DFT results

With DFT-r2SCAN, we obtain for Ir4Pd2P3 [I4/mmm] an E<sub>f</sub> of -0.5 eV/atom.
Calculations on CaBiO2Cl [Amm2] with r2SCAN+rVV10 yield an E<sub>f</sub> of -2.3 eV/atom.
With r2SCAN+rVV10, we obtain for Ba<sub>3</sub>Sb<sub>2</sub>B<sub>2</sub>Se<sub>8</sub> [C2/m] an E<sub>f</sub> of -1.1 eV/atom.
Calculations on La3Ni2N3 [I4/mmm] with DFT-PBE yield an E<sub>f</sub> of -1.0 eV/atom.
With DFT-HSE06, we obtain for ZrI2Br [Amm2] an E<sub>f</sub> of -1.3 eV/atom.
With DFT-r2SCAN, we obtain for Y2Cu4P5 [I4/mmm] an E<sub>f</sub> of -0.7 eV/atom.
With r2SCAN+rVV10, we obtain for tetradymite-type Bi2Te2Se [R-3m] an E<sub>f</sub> of -0.3 eV/atom. Measurements on it find a formation enthalpy of -102 kJ/mol, or -0.211 eV per atom (at 298 K, by electromotive force measurements).
Calculations on Nb<sub>4</sub>SiTe<sub>4</sub> [P4/mcc] with r2SCAN+rVV10 yield an E<sub>f</sub> of -0.7 eV/atom.